| crystal | symmetry | theory | result | experimental value |
|---|---|---|---|---|
| double perovskite Cs2AgInBr6 | Fm-3m | r²SCAN | volume 34 Å³/atom | - |
| ilmenite-type LN | No. 148 | GGA-PBE | volume 11 Å³/atom | volume = 11.26 Å³/atom (diffraction) |
| CsCdAlSe3 | C2 | r²SCAN | magnetic moment 0.0 μB/atom | - |
| Cs3CuFeO4 | No. 15 | r²SCAN | density 5.19 g/cm³; cohesive energy 3.84 eV/atom | - |